hybrid DFT (HSE06) predicts that LaYCd₆ [P4/mmm] (3/3 SL) (remark: doubtful: the k-mesh, or the interpolation on it, may be too coarse) has a N(E) within ~0.4 eV of EF of 0.320 states/eV per atom. Stillinger-Weber (force field) gives zinc-blende CdSe a polycrystalline longitudinal elastic wave velocity vl of 4.072 km/s, a polycrystalline shear wave velocity of 2.333 km/s and a θD from the mean sound velocity of 255.1 K. Measurements on CdSe (P63mc) find a longitudinal speed of sound of 3.63 km/s, a transverse speed of sound of 1.622 km/s (polycrystal, 295 K, ultrasonic pulse-echo) and a Debye temperature of 181 K. PBEsol+DMFT predicts that Ti₂W₄MnCo [P2₁/m] (2/2 SL) has a theoretical bandgap of 0.0 eV. MACE-MPA-0 (machine-learned potential) gives Hf3Zr3MnInBi [P3] (2 + 2 superlattice) a bulk modulus K of 100 GPa.